First-principles data

HLE17 run on scandium(III) selenide (space group Fddd, No. 70), selenium-site tellurium (TeSe) (site 1 of 2), 1 out of 24 finished: calculated maximum gap around the Fermi energy = 0.996 eV, calculated HOMO-LUMO energy gap ΔE_HL = 0.996 eV; vs expt.: undoped Sc2Se3 (Fddd): band gap 2.13 eV
HSE06 run on Sn2Zn2PSb3 (space group C2, No. 5), tin-site gallium (GaSn), 1 out of 8 finished: calculated maximum gap around the Fermi energy = 0.584 eV, calculated HOMO-LUMO energy gap ΔE_HL = 0.000 eV
r2SCAN run on AgAlO2 (space group Pna21), Ca substituting for Ag, 1 in 8 finished: calculated maximum gap around the Fermi energy = 1.306 eV, calculated HOMO-LUMO energy gap ΔE_HL = 0.000 eV; vs expt.: undoped AgAlO2 (Pna21): band gap 2.8 eV (powder)
TPSS run on zircon (ZrSiO4), silicon-site carbon (CSi), 25% C-doped finished: calculated maximum gap around the Fermi energy = 4.441 eV, calculated HOMO-LUMO energy gap ΔE_HL = 4.441 eV; vs expt.: undoped ZrSiO4 (body-centred tetragonal, I41/amd): band gap 6.5 eV (approximate experimental value)